{"formula": "Al3N2P", "sg": "Cmc21", "case": "on the lattice of Ga3N2P", "xc": "SCAN+rVV10", "remark": "doubtful", "mean electron effective mass [electron masses]": 0.40}
{"formula": "Ti4Pd4Cu4Ga2AlIn", "sg": "I-42m", "xc": "PET-OMAD-S (machine-learned potential)", "volume [Å³ per atom]": 14}
{"formula": "KNaMgCdBi2", "sg": "Pmm2", "xc": "MACE-MPA-0 (machine-learned potential)", "formation energy [eV per atom]": -0.4}
{"formula": "trigonal CaK2Se2", "sg": "P-3m1", "xc": "DFT (r2SCAN)", "remark": "doubtful", "hole mass (harmonic mean over directions) [m_e]": 2.561}
{"formula": "hexagonal NbAuAl", "sg": "P63/mmc", "xc": "SCAN", "computed band gap [eV]": 0.0}
{"formula": "orthorhombic Mn4Fe2GaSn", "sg": "Pmmm", "xc": "DFT (PBEsol)", "density of states within about 0.2 eV of the Fermi level [states/eV per atom]": 0.881, "spin polarisation near the Fermi level [%]": 14.15, "shear modulus (Hill average) [GPa]": 60.33, "Young's modulus (Hill average) [GPa]": 161.2, "largest spin moment on one atom [μB]": 2.256, "Poisson's ratio (Hill average)": 0.336}
{"formula": "YBiC3N6", "sg": "Cm", "xc": "DD-PBE0", "onset of strong absorption (10 per μm) [eV]": 3.610, "reflectance at 589 nm [%]": 17.25, "refractive index at 589 nm": 2.420, "extinction coefficient at 589 nm": 0.000, "refractive index at 193 nm": 1.900, "extinction coefficient at 193 nm": 1.378}
{"formula": "Zr4NiPt3Ge4", "sg": "Pm", "xc": "DFT (PBEsol)", "volume [Å³ per atom]": 16}
{"formula": "Pt2Sn3", "sg": "P21/m", "case": "+3% biaxial strain in the (010) plane", "xc": "DFT (r2SCAN)", "density of states within about 0.2 eV of the Fermi level [states/eV per atom]": 0.352, "energy relative to the unstrained cell [meV/atom]": 12.12, "mean in-plane stress, positive in tension [GPa]": 2.991}
{"formula": "Gd3Si7", "sg": "Cmmm", "xc": "HSEsol", "density of states within about 0.2 eV of the Fermi level [states/eV per atom]": 0.220, "spin polarisation near the Fermi level [%]": -14.40, "largest spin moment on one atom [μB]": 7.091}
{"formula": "tetragonal MoCrPt6", "sg": "P4/mmm", "xc": "PBEsol+DMFT", "largest lasting moment of a d shell in the paramagnet [μB]": 3.944, "largest instantaneous moment of a d shell [μB]": 4.093}
{"formula": "orthorhombic Pb3Hg2S4Te", "sg": "Imm2", "xc": "DFT (PBEsol)", "remark": "doubtful: it relaxed to a cell whose proportions differ from the given one's by over 8%", "mean electron effective mass [electron masses]": 0.47}
{"formula": "tetragonal Ca2CoO3Br", "sg": "P4/nmm", "xc": "optB86b-vdW", "computed band gap [eV]": 0.0}
{"formula": "trigonal BeCd5Se6", "sg": "P3m1", "xc": "hybrid DFT (HSE06)", "mean electron effective mass [electron masses]": 0.13}
{"formula": "cubic double perovskite strontium aluminum niobate", "case": "biaxial ε_∥ = +3%, (001) plane", "xc": "DFT (PBEsol)", "energy relative to the unstrained cell [meV/atom]": 20.64, "mean in-plane stress, positive in tension [GPa]": 8.960}
{"formula": "trigonal MgGeTeO6", "sg": "P312", "xc": "DFT (PBEsol)", "remark": "without LO-TO splitting", "highest zone-center phonon frequency [cm⁻¹]": 689}
{"formula": "orthorhombic In6AsSb5", "sg": "Pmmm", "xc": "DFT-LDA", "computed band gap [eV]": 0.0}
{"formula": "orthorhombic In5N2As3", "sg": "Imm2", "xc": "DFT (r2SCAN)", "formation energy [eV per atom]": -0.1}
{"formula": "monoclinic HgBH5", "sg": "C2/c", "xc": "DFT (r2SCAN)", "volume [Å³ per atom]": 10}
{"formula": "rhombohedral BaSrCd2", "sg": "R3m", "case": "lattice parameters set to BaSrZn2 values", "xc": "SOGGA", "density of states within about 0.2 eV of the Fermi level [states/eV per atom]": 1.055, "mean Fermi velocity [10⁵ m/s]": 2.609}
{"formula": "trigonal MnIr3Al2", "sg": "P-3m1", "xc": "DFT (r2SCAN)", "volume [Å³ per atom]": 14}
{"formula": "monoclinic Rb3TaCO8", "sg": "Cm", "xc": "hybrid DFT (HSE06)", "mean distance from the Ta site to its first shell of neighbours [Å]": 1.784}
{"formula": "Pt2NiPdGe2", "sg": "P-4m2", "xc": "hybrid DFT (HSE06)", "density of states within about 0.2 eV of the Fermi level [states/eV per atom]": 0.098}
{"formula": "monoclinic indium niobate", "case": "biaxial ε_∥ = +1%, (001) plane", "xc": "hybrid DFT (HSE06)", "volume [Å³ per atom]": 12, "experiment": "unstrained InNbO4 (P2/c): volume 11.96 Å³/atom (diffraction)"}
{"formula": "AlGaNb2O8", "sg": "Cm", "case": "+1% uniaxial strain along [001], other dimensions held", "xc": "DFT (r2SCAN)", "remark": "doubtful", "hole mass (harmonic mean over directions) [m_e]": 2.606}
{"formula": "InGa3AsSb3", "sg": "Pmm2", "case": "on the lattice of InAl3AsSb3", "xc": "mTASK", "computed band gap [eV]": 0.4}
{"formula": "rhombohedral BaTiP2", "sg": "R-3m", "case": "lattice parameters set to BaHfP2 values", "xc": "DFT (r2SCAN)", "elastic Debye temperature [K]": 334.5}
{"formula": "tetragonal V2PdAg", "sg": "P4/mmm", "xc": "HSEsol", "volume [Å³ per atom]": 14}
{"formula": "PbO2", "sg": "I41/amd", "case": "+3% biaxial strain in the (100) plane", "xc": "WC", "density of states within about 0.2 eV of the Fermi level [states/eV per atom]": 0.741, "energy relative to the unstrained cell [meV/atom]": 15.59, "mean in-plane stress, positive in tension [GPa]": 4.347}
{"formula": "P2-type sodium cobalt oxide", "xc": "PET-OMAD-S+D3(BJ) (machine-learned potential)", "volume [Å³ per atom]": 9}
{"formula": "CsSnI3", "sg": "Cmcm", "xc": "MACE-MPA-0 (machine-learned potential)", "formation energy [eV per atom]": -1.1}
{"formula": "Ta4Ti3W", "sg": "P4/mmm", "xc": "PET-OMAD-S (machine-learned potential)", "formation energy [eV per atom]": 0.0}